First-principles data

[HSE06] cubic Ba2ZrSnO6 (Fm-3m), at 4 GPa: computed band gap = 6.24 eV [observed: BaZr0.5Sn0.5O3 (alloy, Pm-3m) at ambient pressure: band gap 4.2 eV (UV-vis diffuse reflectance at room temperature)]